Simulation summary

Task: estimate the r2SCAN result for Mo$_6$NbV [#38].
Answer: colour CIELAB (L*) 82, colour CIELAB (a*) -1, colour CIELAB (b*) 1 and colour CIELAB (C*) 2

Task: estimate the r²SCAN+rVV10 result for C$_6$H$_{10}$Br$_4$FeN$_2$ [#11].
Answer: electron density of states mass 6.8 m_e, effective density of conduction states at 300 K 4.5e+20 per cm³, distance to the next conduction band of its spin 0.00 eV, hole mass 23 m_e, hole density of states mass 12 m_e and effective density of valence states at 300 K 1e+21 per cm³

Q: What does r2SCAN give for Ba4CaNb3O12 [Im-3m]?
A: The magnetisation is 0.037 T and the spin polarisation at Fermi level is 67 %.

Q: What does HSE06 give for CuInSeS [Cc]?
A: The calculated band gap is 1.01 eV.
As measured, CuInSeS (alloy, I-42d) has a band gap of 1.2 eV.

Task: estimate the r2SCAN result for CuFPbS [#129].
Answer: electron density of states mass 0.96 m_e, effective density of conduction states at 300 K 2.4e+19 per cm³, distance to the next conduction band 0.83 eV, hole mass 1.3 m_e, hole density of states mass 6.4 m_e and effective density of valence states at 300 K 4e+20 per cm³

Task: estimate the r²SCAN+rVV10 result for C$_4$H$_4$CuIN$_2$S [#2].
Answer: hole mass (at 7° from a) 5.9 m_e, hole mass (at 16° from [01−1]) 10 m_e and hole mass (at 21° from [1−1−1]) 28 m_e

Task: estimate the r2SCAN result for FrPtTl [C2/m].
Answer: mean Bader basin volume (Fr) 41.5 Å³, mean Bader basin volume (Pt) 30.0 Å³ and mean Bader basin volume (Tl) 32.3 Å³

Q: What does r²SCAN+rVV10 give for AgCuHgSe$_4$Sn [#82]?
A: The electrons per atom (filled shells, Sn 5s) is 1.3, the band centre from the Fermi level (filled shells, Sn 5s) is -8.52 eV, the electrons per atom (filled shells, Sn 5p) is 2.0, the electrons per atom (filled shells, Se 4p) is 4.7 and the band centre from the Fermi level (filled shells, Se 4p) is -3.36 eV.

Task: estimate the HSE06 result for Bi$_3$In$_3$La$_2$ [#47].
Answer: calculated band gap with spin-orbit coupling 0.00 eV

Q: What does r2SCAN give for C$_2$FLa$_2$ [#15]?
A: The unscreened plasma energy of free electrons is 2.65 eV, the least unscreened plasma energy over polarisations is 0.67 eV, the lowest plasmon is 10.12 eV, the sunlight absorbed by an opaque piece is 58 %, the daylight through a 10 nm film is 46 % and the width of hyperbolic range is 0.22 eV.

Q: What does r²SCAN+U give for UCs2Cl5F [Cm]?
A: The energy above hull is 23 meV/atom and the density is 3.82 g/cm³.

Task: estimate the r2SCAN result for AlHf$_2$Sn$_3$ [#38].
Answer: resistivity times mean free path along worst axis 37.7 ×10⁻¹⁶ Ω m²